When tetragonal CrPd₉Ta₂ (space group #123) is calculated with MVS, the computed energy gap is 0.0 eV.
When Pt3Sn (space group Fm-3m) is calculated with PET-OMat-S (machine-learned potential), the V/N is 17 Å³ per atom. Experimentally, Pt3Sn (Pm-3m) has a volume of 16.00 Å³/atom (diffraction).
When monoclinic F₂HgMn (space group #12) (+1% biaxial strain in the (001) plane) is calculated with HSE06, the computed energy gap is 0.8 eV.
When cubic Cl₆SnTl₂ (space group #225) is calculated with WC, the electron effective mass is 0.42 m_0.
When Sr2NiPd (space group P63/mmc) is calculated with PBEsol, the E_form is -0.3 eV per atom.
When tetragonal O₇SnSr₃Ti (space group #107) is calculated with HSEsol, the computed smallest direct gap is 3.855 eV and the hole effective mass m_h* harmonically averaged over directions is 1.373 m_0.
We ran PBEsol on orthorhombic Al₁₀CuIr (space group #47) (+4.5% shear strain between [010] and [001]) and found that its computed energy gap is 0.0 eV.
We ran TASK on tetragonal C₂Mn₂Y (space group #139) (no spin) and found that its D(E) averaged from about 0.4 eV below to about 0.4 eV above E_F is 0.830 states/eV per atom.